Ag3Na3P2 (space group Pmmm)
functional: SevenNet-0 (machine-learned potential)
V/N: 24.8 Å³ per atom

ordered Sn0.5Ge0.5 (space group P63/mmc), at 4 GPa
functional: PET-OMat-S (machine-learned potential)
V/N: 23.4 Å³ per atom

olivine LFP
functional: PBEsol
remark: not the ground state
V/N: 10.2 Å³ per atom
observed: volume 10.40 Å³/atom (293 K, diffraction)

L10 FeNi, +0.5% uniaxial strain along [100]
functional: LDA
V/N: 10.3 Å³ per atom
observed: unstrained FeNi (P4/mmm): volume 11.49 Å³/atom (diffraction)

O6RbW2 (space group Fd-3m), -1.6% biaxial strain in the (001) plane
functional: PET-OMAD-S (machine-learned potential)
V/N: 15.0 Å³ per atom

KLaSe6Zr2 (space group P4/mmm)
functional: PET-OMat-S (machine-learned potential)
V/N: 28.7 Å³ per atom

KAg2AsO4 (space group I-42m), +3% uniaxial strain along [110]
functional: PBE
V/N: 16.2 Å³ per atom
observed: unstrained KAg2AsO4 (I-42m): volume 15.42 Å³/atom (293 K, diffraction)

Al3As2P (space group I-4m2)
functional: SCAN
V/N: 22.0 Å³ per atom

Co3Pt (space group Pm-3m), at 5 GPa
functional: SevenNet-l3i5 (machine-learned potential)
V/N: 11.9 Å³ per atom

silica (space group P1)
functional: PET-MAD-S 1.6 (machine-learned potential)
V/N: 17.0 Å³ per atom
observed: volume 14.74 Å³/atom (diffraction)

Co4Fe3Pt (space group Cmmm), +2.4% uniaxial strain along [001]
functional: MACE-MPA-0 (machine-learned potential)
V/N: 12.3 Å³ per atom

CsPbBr3 (space group I4/mcm)
functional: PET-MAD-S 1.6 (machine-learned potential)
V/N: 40.6 Å³ per atom
observed: CsPbBr3 (Pnma): volume 39.83 Å³/atom (diffraction)

Au2P2Si (space group Cmcm)
functional: PBE
V/N: 19.9 Å³ per atom

ClMgNiP (space group I-4m2)
functional: MACE-MPA-0 (machine-learned potential)
V/N: 18.3 Å³ per atom

BiCuOTe (space group P4/nmm), +1% biaxial strain in the (001) plane
functional: r2SCAN
V/N: 19.8 Å³ per atom

6H-silicon carbide
functional: rVV10
V/N: 10.6 Å³ per atom
observed: volume 10.36 Å³/atom (6-layer polytype, diffraction)